Calculated properties

Within r²SCAN, theta-CuGa2 (space group P4/mmm, #123) is found to have a shear modulus of 47 GPa and a Young's modulus of 121 GPa.
Within r²SCAN+rVV10, NbRhSi (space group Pnma, #62) is found to have a shear modulus of 128 GPa and a Young's modulus of 326 GPa.
LiCuSnO4 (space group C2/m) was studied in r²SCAN, where its density equals 5.32 g/cm³, its energy above competing phases equals 61 meV/atom and its cohesive energy equals 4.34 eV/atom.
ZnBeTe2 (space group P-4m2, #115) was studied in r²SCAN, where its energy of formation equals -0.5 eV/atom.
Sc5S6 (space group C2/m, #12) was studied in GGA-PBEsol, where its energy of formation equals -2.1 eV/atom.
A neutral O vacancy in LiInW2O8 (space group C2/c) was studied in r²SCAN, where its change of the net moment by a vacancy equals 0.00 μB.
Within r²SCAN+rVV10, BaSrGdNbO6 (space group P2_1, #4) is found to have an energy of formation of -3.4 eV/atom.
the LaRhGe3(110) surface (space group I4mm, #107) was studied in r²SCAN, where its work function equals 4.0 eV.
Within r²SCAN, the neutral point defect V_O in LaCdO (space group P4/nmm, #129) is found to have a change of the net moment by a vacancy of 0.00 μB.
Ca3MgPt8 (space group R3m, #160) was studied in r²SCAN, where its density equals 12.75 g/cm³, its energy above competing phases equals 47 meV/atom, its cohesive energy equals 5.34 eV/atom and its states at Fermi level equals 0.62 per eV per atom.
Sr24CrW7O48 (space group P-1, #2) was studied in r²SCANh, where its energy of formation equals -2.9 eV/atom.
Within r²SCAN+rVV10, the neutral point defect V_Cd in Cd4ZnS5 (space group R3m, #160) (under cadmium-rich conditions) is found to have a defect formation energy of 3.9 eV.
A neutral Cd vacancy in Cd5ZnO6 (space group C2/m) (Cd-rich) was studied in r²SCAN, where its defect formation energy equals 4.0 eV.
Within r²SCAN+U, Sr2CoNbO6 (space group Fm-3m, #225) is found to have an energy of formation of -2.8 eV/atom.
Li4LaPd2 (space group P4_2/mnm, #136) was studied in r²SCAN, where its net moment equals 0.0 μB/atom.
Within r²SCANh, molybdenum dinitride (MoN2) (space group P-6m2, #187) is found to have a theoretical band gap of 1.4 eV.
Within GGA-PBEsol, NaMg32Pt16Sn15 (space group Fmm2, #42) is found to have an energy of formation of -0.6 eV/atom.
Within r²SCAN, ZrPt2Cu (space group Pmmn) is found to have a volume of 16 Å³/atom.
When AgInS2 (I-42d) is measured, the band gap is 1.9 eV (chalcopyrite). tetragonal silver indium sulfide was studied in HSE, where its theoretical band gap equals 1.5 eV.
lithium orthothiosilicate (Li4SiS4) (space group Cmcm, #63) was studied in r²SCAN+rVV10, where its energy of formation equals -1.3 eV/atom.
Ca2YSbO6 (space group P2_1/c, #14) was studied in an estimate of Ce³⁺'s light (r²SCAN+U ΔSCF and a learned potential's force constants), where its estimated Stokes shift of Ce³⁺ equals 0.31 eV and its estimated width of each of Ce³⁺'s two emission bands at 300 K equals 260 meV.
The neutral point defect V_Ge in alpha-germanium selenide (space group Pnma, #62) (under germanium-rich conditions) was studied in r²SCAN+rVV10, where its defect formation energy equals 1.4 eV.
Within r²SCAN+D4, TbHg2 (space group P6/mmm, #191) (remark: 4f moments left out; the magnetic order is undecided) is found to have a largest atomic moment of 0.12 μB, a magnetisation of 0.04 T and a size of the spin polarisation at Fermi level of 23 %.
Interstitial H in Cu2HgSnSe3S (space group Cm) was studied in the study of a defect (r²SCAN, against HSE06's band edges), where its defect's formation energy in mid-gap, under the growth that favours it equals 1.09 eV.
Within r²SCAN+rVV10, TiTe5 (space group Cmcm) is found to have a surface energy of the lowest termination of the easiest face of 0.15 J/m² and a work function of the lowest termination of the easiest face of 4.52 eV.
ScGa7Al8As8P8 (space group P1) was studied in r²SCANh, where its volume equals 22 Å³/atom.
Within r²SCANh, Cu16CdZn7Si8S32 (space group Cm, #8) is found to have a theoretical band gap of 2.5 eV.
Within r²SCAN, Co2Ge3 (space group C2/c, #15) is found to have an energy of formation of 0.0 eV/atom.
Within r²SCAN, CoNi7Si8 (space group P-1) is found to have a shear modulus of 92 GPa and a Young's modulus of 238 GPa.
The (131) surface of ZrNiSi2 (space group Cmcm) was studied in RPBE, where its adsorption energy of whole N2 in RPBE equals -0.41 eV.
the SrNi2(AsO4)2(0001) surface (space group R-3, #148) was studied in r²SCAN+U (remark: perhaps lowered by a distortion), where its surface energy equals 1.2 J/m2.
Within r²SCAN, Sc4NiTe (space group P2_1/m, #11) is found to have a theoretical band gap of 0.0 eV.